| crystal | symmetry | case | method | remark | result | expt. |
|---|---|---|---|---|---|---|
| Ca2Pt3NiGe4 | P-4m2 | neutral Pt vacancy (4-fold site), 30-atom cell | HSEsol | - | density of states N(E) averaged over approximately E_F ± 0.4 eV 0.381 states/eV per atom | - |
| AlBaFGe | P4/nmm | (101) face, 3.9 Å slab | r²SCAN | - | ionization potential 3.40 eV | - |
| Zr4PtIn2Ga | I4/mmm | - | GGA-PBEsol | - | E_form -0.57 eV/atom | - |
| In5PdSc | P4/mmm | point defect Ta_Sc, substitution level 1/4 | WC | - | density of states N(E) averaged over approximately E_F ± 0.4 eV 0.468 states/eV per atom | - |
| Sb2AsS2 | C2/m | Na substituting for Sb (5-fold site), 1 in 12 | r2SCAN+rVV10+SOC | - | energy of substitution -0.71 eV | - |
| FInO3Se | P21/m | point defect H_O (2-fold site), substitution level 1/12 | HISS | - | calculated width of the largest electronic gap close to E_F 2.697 eV; calculated HOMO-LUMO gap 2.697 eV; M_tot per cell 1 Bohr magnetons; largest local magnetic moment (spin contribution) 0.207 Bohr magnetons | - |
| Pd9Y2Zr | P4/mmm | point defect V_Pd (q = 0) (site 2 of 4), 24 atoms/cell | GGA-PBEsol | - | density of states N(E) averaged over approximately E_F ± 0.4 eV 0.362 states/eV per atom | - |
| Fr2NaInF6 | Fm-3m | (110) surface, 12.7 Å film | HISS | - | calculated E_gap 7.79 eV | - |
| Se2SnZn | P63mc | - | rVV10 | - | electron effective mass m* 0.19 mₑ | - |
| CuGa4Ir2Sr | R-3m | (11-20) face, 6.3 Å slab | r²SCAN | - | work function 4.09 eV | - |
| InIrRhZr | I-4m2 | point defect Co_Ir, substitution level 1/8 | GGA-PBEsol | - | density of states N(E) averaged over approximately E_F ± 0.4 eV 0.336 states/eV per atom | - |
| Cl6Rb2Re | Fm-3m | - | r²SCAN | not the ground state | unit cell dimension a 10.04 Å | a = 9.974 Å (290 K, powder X-ray diffraction) |
| La4HfTi2O12 | R-3 | - | HSE06 | - | E_form -3.59 eV/atom | - |
| geikielite (MgTiO3) | R-3 | C substituting for O, 1 in 24 | HSE06 | - | energy of substitution 9.19 eV | - |
| TaMo2ReSe8 | Pmm2 | - | v2-sregTM | - | density of states N(E) averaged over approximately E_F ± 0.4 eV 0.424 states/eV per atom; degree of spin polarisation around E_F 2.74 %; largest local magnetic moment (spin contribution) 0.221 Bohr magnetons | - |
| chalcopyrite magnesium silicon arsenide | I-42d | point defect Nb_Mg, substitution level 1/16 | GGA-PBEsol | - | energy of substitution 2.94 eV | - |
| NiRh3 | Pm-3m | (111) face, 4.3 Å slab | HSE06 | doubtful | work function 4.93 eV | - |
| Ca3OSi | Imma | point defect S_O, 25% S doping | HSE06 | - | unit cell dimension a 6.879 Å; unit cell dimension b 9.691 Å; cell length c 6.811 Å; average distance from the dopant site to its 6 nearest neighbors 2.646 Å; relative variation of the volume per atom 9.021 % | - |
| CdHg2Zn3S6 | P3m1 | neutral S vacancy (next to 1 Hg and 3 Zn), 48-atom cell | r²SCAN | - | mean outward displacement of first-shell atoms from the defect site -0.168 Å; largest host-atom relaxation distance 1.597 Å | - |
| As3In5PSb | C2 | point defect Ge_As (site 2 of 3), substitution level 1/9 | PBEsol+D3(BJ) | - | calculated HOMO-LUMO gap 0.000 eV | - |
| PdPt3S8 | R-3m | sheet, 1-layer | HLE17 | - | calculated E_gap 1.36 eV | - |
| AuMgSb | - | (110) film, with a thickness of about 11 Å, orientation given in the ordered crystal's own axes | vdW-DF2 | - | density of states N(E) averaged over approximately E_F ± 0.2 eV 0.217 states/eV per atom | - |
| CaNiRuGe2 | I-4m2 | (100) surface, 6.0 Å film | GGA-PBEsol | - | surface energy γ 1.61 J/m2 | - |
| CaIrNiP2 | I-4m2 | Te substituting for P, 1 in 10 | GGA-PBEsol | - | energy of substitution 1.42 eV | - |
| tetragonal bismuthyl chloride | P4/nmm | sheet, 1-layer | LDA | - | electron effective mass m* 0.27 mₑ | - |
| Cu5Pd4 | I4/mmm | - | MACE-MPA-0 (machine-learned potential) | - | bulk modulus B_0 145 GPa | - |
| NbS8Sn3 | C2/m | sheet, 1-layer | optB88-vdW | - | energy of cleavage 0.39 J/m2 | - |
| weberite-type CrF7Na2Ni | - | - | HSE06 | not the ground state | calculated width of the largest electronic gap close to E_F 5.522 eV; calculated HOMO-LUMO gap 5.522 eV; largest local magnetic moment (spin contribution) 2.592 Bohr magnetons | - |
| Pd4Cd4Bi | C2/m | - | GGA-PBEsol | - | calculated E_gap 0.00 eV | - |
| AsNb3P2 | Fdd2 | (010) face, 7.1 Å slab | r²SCAN | - | ionization potential 4.06 eV | - |
| AlB2N2P | I-4m2 | (100) face, 8.9 Å slab | r2SCAN+D3(BJ)-ATM | - | surface energy γ 1.63 J/m2 | - |
| ZrPdAg | P63/mmc | (11-20) surface, 9.4 Å film | rev-vdW-DF2 | - | density of states N(E) averaged over approximately E_F ± 0.2 eV 0.901 states/eV per atom | - |